When Mg7PbSe6Te2 (space group Amm2) (-1.2% uniaxial strain along [001]) is calculated with PBEsol, the maximum first-shell bond length around selenium is 2.603 Å and the average Poisson strain is 0.514 %.

When BN (cubic, F-43m) at ambient pressure is measured, the band gap is 6.4 eV. We ran HSE06@PBE on zincblende boron nitride (6 GPa) and found that its calculated E_g is 5.88 eV.

When MoSnS4 (space group P-6m2) ([0001] axis strained uniaxially by +1.5%) is calculated with HSE06@PBE, the calculated E_g is 0.40 eV.

In experiments on YAlO3 (P63/mmc), the volume is 12.34 Å³/atom (diffraction). When hexagonal yttrium orthoaluminate (space group P63/mmc) is calculated with SevenNet-0 (machine-learned potential), the volume per atom is 12.1 Å³ per atom.